First-principles data

DFT (r2SCAN) predicts that the (0001) surface of Zn4Ta2O9 (#165) has an ionization energy of 6.22 eV.

r2SCAN+rVV10 predicts that Te2SO7 (#31) has a volume per atom of 14.2 Å^3/atom. Experiment gives it a volume of 14.33 Å³/atom (diffraction).